Calculated properties

Task: estimate the PBE+D3(BJ) result for Sn4S5Se3 [P3m1] (remark: doubtful: the gap is so narrow that the bands may be inverted).
Answer: effective mass of electrons 0.33 mₑ

Task: estimate the HSE06@PBE result for gamma-InSe (-3% uniaxial strain along [0001], other dimensions held) (remark: doubtful: a single step from semilocal orbitals may not be sound here).
Answer: calculated energy gap 0.65 eV
In experiments on unstrained InSe (γ, R3m), the band gap is 1.26 eV (single crystal, 300 K, direct).

Task: estimate the PBEsol result for Cs4NaLiSb2Cl12 [I4/mmm] (-2% uniaxial strain along [001]).
Answer: average volume per atom 29.6 Å^3/atom

Task: estimate the PBEsol result for wurtzite AlN (on the lattice of GaN) (remark: without LO-TO splitting).
Answer: highest optical phonon frequency at Γ 650 cm⁻¹
When AlN (F-43m) is measured, the highest zone-centre phonon is 646 cm⁻¹ (film, infrared spectroscopic ellipsometry).

Q: What does PBE give for Ta2Mo [Fmmm]?
A: The average volume per atom is 17.4 Å^3/atom.

Task: estimate the PBE+U result for Li2Ni2SeO6 [C2/m].
Answer: largest local spin magnetic moment μ_spin 1.760 Bohr magnetons

Task: estimate the optB86b-vdW result for ordered HfS0.6Se1.4 [Cm] (remark: doubtful).
Answer: effective mass of electrons 0.49 mₑ

Task: estimate the PBEsol result for ScAlO3 [R32] (R3 order with 29% unlike pairs).
Answer: average volume per atom 10.1 Å^3/atom
In the lab, ScAlO3 (Pnma) shows a volume of 9.30 Å³/atom (283 K, diffraction).

Q: What does PBE give for ordered Sn0.2Si0.8C [P3m1] (-1.2% biaxial strain in the (0001) plane)?
A: The lattice parameter along the a axis is 3.159 Å, the lattice parameter c is 13.19 Å, the calculated density is 4.241 g/cm3, the mean nearest-neighbour (NN) spacing is 1.907 Å, the minimum first-shell distance around Sn is 2.056 Å and the longest Sn–neighbour distance in the first coordination sphere is 2.206 Å.

Task: estimate the PBEsol result for PbTiO4 [Cmmm].
Answer: effective mass of electrons 0.29 mₑ

Q: What does r2SCAN give for TlBiS2 [R-3m]?
A: The average volume per atom is 27.3 Å^3/atom.
Measurements on it find a volume of 26.59 Å³/atom (295 K, diffraction).

Q: What does PBE+D3(BJ) give for PbSn9 [C2]?
A: The average volume per atom is 28.4 Å^3/atom.

Q: What does LDA give for KScO2 [R-3m] (+1.5% uniaxial strain along [1-100])?
A: The E_strained − E_unstrained is 1.980 meV atom⁻¹ and the uniaxial normal stress (compression negative) is 3.262 GPa.

Q: What does PBE give for L12 Pt3In [Pm-3m]?
A: The enthalpy of formation is -0.36 eV atom⁻¹.

Q: What does PBE give for GaAl6As6Sb [R3m]?
A: The enthalpy of formation is -0.41 eV atom⁻¹.

Task: estimate the vdW-DF-cx result for TiCo2Mn [Fm-3m].
Answer: net spin moment 1.21 μB/atom

Task: estimate the PBE result for CuAu-ordered GaSb0.5As0.5 [P-4m2] (+1.12% shear strain between [110] and [001]).
Answer: E_strained − E_unstrained 0.408 meV atom⁻¹ and shearing stress (τ) 0.445 GPa

Q: What does r2SCAN give for RuCo [Pm-3m] (remark: doubtful)?
A: The energy relative to the CuPt-type phase is -37.52 meV atom⁻¹.

Task: estimate the r2SCAN result for Ga2Al2PAs3 [P-4m2] (+1% biaxial strain in the (001) plane, other dimensions held).
Answer: mean nearest-neighbour (NN) spacing 2.444 Å, minimum first-shell distance around Al 2.413 Å and longest Al–neighbour distance in the first coordination sphere 2.462 Å

Task: estimate the PBE result for Ti2AgCu [P4mm].
Answer: stiffness matrix element C13 104.5 GPa, stiffness matrix element C33 155.5 GPa, stiffness matrix element C44 82.56 GPa, ν_VRH 0.306, polycrystalline longitudinal sound velocity 5.282 km s⁻¹ and speed of sound (shear waves, polycrystal) 2.792 km s⁻¹

Task: estimate the PBE result for sibirskite (CaHBO3) (+2% biaxial strain in the (001) plane, other dimensions held).
Answer: calculated Eg^dir 4.788 eV

Task: estimate the PBEsol result for NiZn5O6 [P3m1] (-2% biaxial strain in the (0001) plane).
Answer: average volume per atom 11.5 Å^3/atom

Task: estimate the PBE0 result for ordered W0.5Mo0.5Se2 [P-6m2].
Answer: calculated Eg^dir 2.397 eV
Experiment gives W0.5Mo0.5Se2 (alloy, P63/mmc) a smallest direct gap of 1.6 eV (80 K, reflectance).

Task: estimate the r²SCAN+rVV10 result for SnSc2Te4 [R-3m] (on the lattice of GeSc2Te4) (remark: doubtful: the gap is so narrow that the bands may be inverted).
Answer: effective mass of electrons 0.84 mₑ

Task: estimate the r2SCAN result for ordered Sn0.5625Si0.4375 [Cm].
Answer: average volume per atom 28.1 Å^3/atom

Q: What does PET-MAD-S 1.6 (machine-learned potential) give for Ga2AlAs2Sb [Cm]?
A: The enthalpy of formation is -0.40 eV atom⁻¹.

Task: estimate the AM05 result for 4H-SiC (+4.5% biaxial strain in the (0001) plane, other dimensions held).
Answer: E_strained − E_unstrained 71.20 meV atom⁻¹ and mean in-plane normal stress in the tension-positive convention 22.45 GPa

Q: What does rSCAN give for CaAgGe [P-62m] (+0.5% biaxial strain in the (0001) plane)?
A: The D(E) averaged from about 0.2 eV below to about 0.2 eV above EF is 0.503 states/eV per atom, the E_strained − E_unstrained is 0.418 meV atom⁻¹ and the mean in-plane normal stress in the tension-positive convention is 0.600 GPa.

Task: estimate the optB88-vdW result for W2N [P-31m] (+2% biaxial strain in the (0001) plane).
Answer: D(E) averaged from about 0.2 eV below to about 0.2 eV above EF 0.469 states/eV per atom, E_strained − E_unstrained 8.417 meV atom⁻¹ and mean in-plane normal stress in the tension-positive convention 5.862 GPa

Q: What does PBE give for Mg3STe2 [I-4m2]?
A: The calculated density is 3.307 g/cm3, the mean nearest-neighbour (NN) spacing is 2.659 Å, the lattice parameter along the a axis is 4.430 Å, the lattice parameter c is 18.43 Å and the ⟨d⟩ from the Mg site to its 4 NNs is 2.702 Å.

Q: What does PBEsol give for KLaTi2O6 [Amm2] (+2% uniaxial strain along [100])?
A: The longest Ti–neighbour distance in the first coordination sphere is 2.052 Å and the average transverse strain is -0.561 %.

Q: What does PBE give for TaVO5 [P2_1/m] (+1% uniaxial strain along [100])?
A: The harmonic average of the effective mass of holes over crystal directions is 2.456 mₑ.